HSE06 gives monoclinic KScSi2O6 in C2/c a lattice thermal conductivity in its best direction at 300 K by the Boltzmann equation in HSE06 of 9.25 W/(m K).
HSE06 gives orthorhombic PbIn2O5 in Cmcm a lattice thermal conductivity in its best direction at 300 K by the Boltzmann equation in HSE06 of 6.42 W/(m K).
HSE06 predicts that tetragonal AgMg2InTe4 in I-42m (temperature: 300) has a lattice thermal conductivity in its best direction at 300 K by the Boltzmann equation in HSE06 of 3.29 W/(m K), a mean lattice thermal conductivity with one isotope of each element at 300 K by the Boltzmann equation in HSE06 of 3.31 W/(m K), a share of the heat-carrying phonons' scattering that is by four-phonon collisions at 300 K by the Boltzmann equation in HSE06 of 25.7 %, a free path beyond which half of the heat is carried at 300 K by the Boltzmann equation in HSE06 of 118.9 nm, a lattice thermal conductivity along a at 300 K by the Boltzmann equation in HSE06 of 3.29 W/(m K) and a lattice thermal conductivity along b at 300 K by the Boltzmann equation in HSE06 of 3.29 W/(m K).
HSE06 gives orthorhombic CdSi2O5 in Pbam a lattice thermal conductivity in its best direction at 300 K by the Boltzmann equation in HSE06 of 9.66 W/(m K).
HSE06 predicts that triclinic Na4Sn5O12 in P-1 has a lattice thermal conductivity in its best direction at 300 K by the Boltzmann equation in HSE06 of 1.93 W/(m K).
HSE06 gives alpha-Ga2O3 in R-3c a lattice thermal conductivity in its best direction at 300 K by the Boltzmann equation in HSE06 of 16.18 W/(m K).
HSE06 gives hexagonal ZrMoN2 in P6_3/mmc (temperature: 300) (remark: without scattering by electrons; metallic, and in good metals electrons carry most of the heat; the lattice part leaves out scattering by electrons, so may be too high) a lattice thermal conductivity in its best direction at 300 K by the Boltzmann equation in HSE06 of 46.57 W/(m K), a mean lattice thermal conductivity with one isotope of each element at 300 K by the Boltzmann equation in HSE06 of 46.92 W/(m K), a lattice thermal conductivity along a at 300 K by the Boltzmann equation in HSE06 of 46.57 W/(m K), a lattice thermal conductivity along b at 300 K by the Boltzmann equation in HSE06 of 46.57 W/(m K) and a lattice thermal conductivity along c at 300 K by the Boltzmann equation in HSE06 of 15.20 W/(m K).
HSE06 gives rhombohedral CaHgO2 in R-3m a lattice thermal conductivity in its best direction at 300 K by the Boltzmann equation in HSE06 of 18.49 W/(m K).
HSE06 gives monoclinic Ca2Ti3O8 in C2/m (temperature: 300) a lattice thermal conductivity in its best direction at 300 K by the Boltzmann equation in HSE06 of 3.64 W/(m K), a mean lattice thermal conductivity with one isotope of each element at 300 K by the Boltzmann equation in HSE06 of 3.27 W/(m K), a share of the heat-carrying phonons' scattering that is by four-phonon collisions at 300 K by the Boltzmann equation in HSE06 of 20.5 %, a free path beyond which half of the heat is carried at 300 K by the Boltzmann equation in HSE06 of 20.4 nm, a lattice thermal conductivity along a at 300 K by the Boltzmann equation in HSE06 of 3.03 W/(m K) and a lattice thermal conductivity along b at 300 K by the Boltzmann equation in HSE06 of 3.23 W/(m K).
HSE06 predicts that orthorhombic MgBe2Se3 in Cmc2_1 (temperature: 300) has a lattice thermal conductivity in its best direction at 300 K by the Boltzmann equation in HSE06 of 21.00 W/(m K), a mean lattice thermal conductivity with one isotope of each element at 300 K by the Boltzmann equation in HSE06 of 22.66 W/(m K), a share of the heat-carrying phonons' scattering that is by four-phonon collisions at 300 K by the Boltzmann equation in HSE06 of 6.0 %, a free path beyond which half of the heat is carried at 300 K by the Boltzmann equation in HSE06 of 176.4 nm, a lattice thermal conductivity along a at 300 K by the Boltzmann equation in HSE06 of 18.73 W/(m K) and a lattice thermal conductivity along b at 300 K by the Boltzmann equation in HSE06 of 21.00 W/(m K).
Experimentally, LaPO4 (P21/c) has a thermal conductivity of 3.61 W/(m K) (polycrystal, 298 K, from thermal diffusivity). HSE06 predicts that monoclinic lanthanum phosphate (temperature: 300) has a lattice thermal conductivity in its best direction at 300 K by the Boltzmann equation in HSE06 of 3.66 W/(m K), a mean lattice thermal conductivity with one isotope of each element at 300 K by the Boltzmann equation in HSE06 of 2.95 W/(m K), a share of the heat-carrying phonons' scattering that is by four-phonon collisions at 300 K by the Boltzmann equation in HSE06 of 7.9 %, a free path beyond which half of the heat is carried at 300 K by the Boltzmann equation in HSE06 of 14.8 nm, a lattice thermal conductivity along a at 300 K by the Boltzmann equation in HSE06 of 3.59 W/(m K) and a lattice thermal conductivity along b at 300 K by the Boltzmann equation in HSE06 of 2.71 W/(m K).
HSE06 predicts that orthorhombic BaCuScS3 in Cmcm has a lattice thermal conductivity in its best direction at 300 K by the Boltzmann equation in HSE06 of 4.08 W/(m K) and a share of the lattice thermal conductivity in HSE06 at 300 K that is left in grains of 50 nm of 66.7 %.